Calculated properties

Ti4InN2S [P-6m2] by DFT (PBEsol) → stiffness matrix element C33 309.1 GPa, stiffness matrix element C44 121.5 GPa, VRH Poisson's ratio 0.230, vL (polycrystal) 7.363 km s⁻¹, vt (polycrystal) 4.362 km s⁻¹, Debye temperature from elastic wave velocities 613.1 K
alpha-quartz SiO2 [P3_221], under 3 GPa pressure by DFT (r2SCAN) → stiffness matrix element C33 136.2 GPa, stiffness matrix element C44 61.91 GPa, VRH Poisson's ratio 0.173, vL (polycrystal) 6.364 km s⁻¹, vt (polycrystal) 4.002 km s⁻¹, Debye temperature from elastic wave velocities 575.4 K; vs measured: SiO2 (P3121) at ambient pressure: transverse speed of sound 4.09 km/s (295 K, Voigt-Reuss-Hill average of measured elastic constants); SiO2 (quartz, P3121) at ambient pressure: longitudinal speed of sound 5900 m/s; SiO2 (α-quartz, P3121) at ambient pressure: C33 107.2 GPa (298 K, constant electric field), C44 58.26 GPa, Debye temperature 558 K (low-temperature limit); SiO2 (α-quartz, P3221) at ambient pressure: Poisson's ratio 0.08 (isotropic average)
ScPtGa [P6_3/mmc] by DFT (PBEsol) → stiffness matrix element C33 155.1 GPa, stiffness matrix element C44 41.99 GPa, VRH Poisson's ratio 0.324, vL (polycrystal) 4.521 km s⁻¹, vt (polycrystal) 2.308 km s⁻¹, Debye temperature from elastic wave velocities 301.6 K
LuFClI [R3m] by rVV10 → stiffness matrix element C33 33.92 GPa, stiffness matrix element C44 7.82 GPa, VRH Poisson's ratio 0.306